Calculated properties

According to DFT (PBEsol), ZnAg$_2$SiS$_2$Se$_2$ (No. 42) has a lowest optical phonon frequency at Γ (imaginary shown as negative) of 40.75 cm-1.
According to hybrid DFT (HSE06), BeCN$_2$ (No. 119) (P = 2.5 GPa) has a calculated bandgap of 5.0 eV.
At the hybrid DFT (HSE06) level, VAlNaO$_4$ (No. 82) shows a volume per atom of 15 Å3/atom.
According to WC, tetragonal Heusler Rh$_2$FeSb has a density of electronic states g(E) within roughly 0.2 eV on either side of the Fermi level of 0.771 states/eV per atom, a mean Fermi speed of 3.105 10⁵ m/s, a DOS spin polarization near E$_F$ of -53.22 % and a largest local magnetic moment (spin contribution) of 2.847 μB.
At the DFT (r2SCAN) level, HfTaAu (P4/nmm) shows a mass density of 16.34 g cm⁻³, a mean nearest-neighbour distance of 2.837 Å, an a-axis lattice constant of 3.464 Å, a lattice parameter c of 9.427 Å and an average of the 14 shortest interatomic distances from the Au site of 3.088 Å.
According to DFT (PBEsol), PbW$_5$ (No. 65) has a volume per atom of 17 Å3/atom.
According to DFT (r2SCAN), ordered Ga$_{0.5}$Al$_{0.5}$As$_{0.5}$Sb$_{0.5}$ (No. 25) has a volume per atom of 26 Å3/atom.
According to MS-PBEl, Ta3Mo3Ge2Si (P-62m) has a density of electronic states g(E) within roughly 0.2 eV on either side of the Fermi level of 0.341 states/eV per atom.
At the hybrid DFT (HSE06) level, Ga$_2$InPSb$_2$ (No. 156) (P = 4 GPa) shows a calculated bandgap of 0.0 eV.
At the PET-OMAD-S (machine-learned potential) level, Si$_3$CSn$_2$ (No. 44) (biaxial ε$_∥$ = +0.75%, (100) plane) shows a lowest optical phonon frequency at Γ (imaginary shown as negative) of 54.83 cm-1.
According to TPSS, Ag (Fm-3m) has a density of electronic states g(E) within roughly 0.2 eV on either side of the Fermi level of 0.267 states/eV per atom, a mean Fermi speed of 14.12 10⁵ m/s, a Drude plasma energy ħω_p averaged over directions of 9.088 eV and a direction-averaged ρλ of 8.553 10⁻¹⁶ Ω m². When it is measured, the plasma energy is 9.01 eV.
At the DFT (r2SCAN) level, MoSiGe (No. 153) (remark: without LO-TO splitting) shows a highest optical phonon frequency at Γ of 356 cm-1.
At the DFT-LDA level, As$_2$SeSBr$_2$ (No. 6) shows a calculated bandgap of 1.0 eV.
According to HISS, Zn$_4$BeS$_5$ (No. 119) (biaxial ε$_∥$ = +1.2%, (001) plane) has a calculated minimum direct band gap of 4.303 eV, a strain-induced change in total energy of 1.829 meV per atom and an avg. in-plane stress (+ = tension) of 1.309 GPa.
According to SevenNet-0 (machine-learned potential), Sb$_2$CrO$_2$Te$_3$ (No. 139) has a lowest optical phonon frequency at Γ (imaginary shown as negative) of -101.9 cm-1.
According to DFT (PBEsol), Sb$_3$GaS$_3$Se$_3$ (No. 146) (lattice fixed to that of In$_3$GaS$_3$Se$_3$) has a lowest optical phonon frequency at Γ (imaginary shown as negative) of 32.62 cm-1.
According to DFT (r2SCAN), AgLi$_3$Cl$_4$ (No. 160) (remark: without LO-TO splitting) has a highest optical phonon frequency at Γ of 419 cm-1.
According to hybrid DFT (HSE06), beta-silver aluminium oxide (shear strain of +3.6% between the [001] and [010] directions) has a calculated minimum direct band gap of 2.649 eV.
According to BLYP, GaMn$_2$LiO$_4$ (No. 121) (remark: not the ground state) has a net spin moment of 1.2 μB/atom.
According to hybrid DFT (HSE06), Au$_2$ScInSi$_2$ (No. 187) has a calculated bandgap of 0.0 eV.
At the DFT (PBEsol) level, MgSrO$_4$ (No. 5) shows a static dielectric constant of 9.
At the MACE-MPA-0 (machine-learned potential) level, Ni$_5$SiP (No. 123) shows a Voigt–Reuss–Hill shear modulus of 83.10 GPa, a Young's modulus E in the Hill approximation of 218.5 GPa, a stiffness matrix element C11 of 273.6 GPa, a stiffness matrix element C12 of 140.0 GPa, a stiffness matrix element C13 of 167.0 GPa and a stiffness matrix element C33 of 278.4 GPa.
At the PBEsol+DMFT level, RhMn$_3$ (No. 221) (+2.25% (001) biaxial strain, out-of-plane dimension fixed) shows a highest long-lived on-site d-electron moment in the paramagnetic (PM) phase of 1.619 μB, a largest unscreened (instantaneous) d-shell local moment of 2.588 μB and an effective mass enhancement of 3.421.
At the HISS level, Ti6InSi (P-6m2) shows a calculated bandgap of 0.0 eV.
At the AM05 level, Li2CdSiSe4 (I-4) (-2.4% uniaxial strain along [100], other dimensions held) shows a calculated minimum direct band gap of 2.490 eV.
At the MACE-MPA-0 (machine-learned potential) level, AlScIn2N4 (Cmmm) shows a formation enthalpy of -0.5 eV atom⁻¹.
According to DFT (PBEsol), AuMg$_2$Ba (No. 63) has a bulk modulus of 35 GPa.
According to HSE03, GaIn3P4 (Pmn21) has a calculated minimum direct band gap of 1.494 eV. Measurements on In0.75Ga0.25P (P63mc) find a band gap of 1.6 eV (nanostructure, 10 K, photoluminescence assigned to band-to-band emission).
At the DFT (PBEsol) level, NiCo2Pd (P4mm) shows a bulk modulus of 225 GPa.
According to PBEsol+SOC, Co$_2$TiGe (No. 225) has a density of electronic states g(E) within roughly 0.2 eV on either side of the Fermi level of 0.424 states/eV per atom, a largest local magnetic moment (spin contribution) of 1.002 μB and a maximum absolute local orbital moment of 0.030 μB.
At the DFT (r2SCAN) level, α-V2O5 (Pmmn) (+0.5% biaxial strain in the (001) plane) (remark: without LO-TO splitting) shows a highest optical phonon frequency at Γ of 1047 cm-1. In experiments on unstrained V2O5 (Pmmn), the highest zone-centre phonon is 992 cm⁻¹ (Raman spectroscopy).
At the DFT (PBEsol) level, AgIn$_5$S$_8$ (No. 216) shows a density of electronic states g(E) within roughly 0.4 eV on either side of the Fermi level of 0.244 states/eV per atom and a maximum phonon frequency at Γ (simulation cell) of 360.7 cm-1.